First-principles data

Compound	Space group	System	experimental value	Method	Remark	Result
RuCoGa2	P4/mmm	(110) surface, 4.1 Å film	-	LDA	-	mean distance to the nearest neighbour 2.436 Å; distance between the film's outermost nuclei 2.422 Å; shortest distance between two atoms 2.402 Å
TiV2MoO10	P4mm	-	-	PBE	-	bulk modulus 43 GPa
In6P4SbAs	#21	neutral indium vacancy (next to 4 P), 24-atom cell, from the pure elements	-	MACE-MPA-0+D3(BJ) (machine-learned potential)	-	formation energy 3.03 eV
tetragonal calcium titanium trioxide perovskite	-	-	CaTiO3 (Pnma): band gap = 3.51 eV (powder, 295 K, UV-vis)	PBEsol	-	calculated band gap 2.34 eV
yttrium vanadate (YVO4)	#141	substitutional cadmium on the yttrium site, 25% Cd	-	PBEsol	doubtful	net spin moment of the cell 0.003 μB; largest spin moment on one atom 0.001 μB
GeSi2	#156	(11-20) face, 3.9 Å film, hydrogen-capped	-	LDA	-	ionization energy 4.92 eV
ordered Zr0.5Ti0.5O2	#4	(100) face, 4.8 Å film	-	LDA	-	mean distance to the nearest neighbour 1.897 Å; distance between the film's outermost nuclei 4.090 Å; shortest distance between two atoms 1.766 Å
Co3Ni	#123	-	-	MACE-MPA-0 (machine-learned potential)	-	elastic constant C44 142.0 GPa; Poisson's ratio (Hill average) 0.281; longitudinal speed of sound in a polycrystal 6.326 km/s; transverse speed of sound in a polycrystal 3.491 km/s; elastic Debye temperature 521.8 K
WMoS2Se2	-	sheet, under +2.25% of biaxial strain in its plane	-	HSE06	-	ionization energy 5.95 eV
tantalum(IV) carbide (TaC)	#186	substitutional phosphorus on the carbon site (site 1 of 2), 1 in 16	-	r2SCAN	doubtful	substitution energy 1.01 eV
magnesium carbonate (MgCO3)	#62	(110) face, 9.4 Å film	-	revTPSS	-	electron affinity 2.47 eV
Hf2ZrS2Se4	#8	2D sheet, 2 layers	-	LDA	-	ionization energy 5.93 eV
GeSi2C2Sn	#156	substitutional aluminum on the germanium site, 1 in 4	-	PBEsol	-	density of states within about 0.4 eV of the Fermi level 0.144 states/eV per atom
InScO3	#12	(100) face, 17.2 Å film	-	PBEsol	-	surface energy 0.99 J/m2
SnPt2S6	#164	-	-	PBE+D3(BJ)	-	lattice constant a 3.605 Å; lattice constant c 15.32 Å
δ′-NbN	P63/mmc	(10-10) surface, 5.1 Å film	-	PBEsol	-	density of states within about 0.2 eV of the Fermi level 0.781 states/eV per atom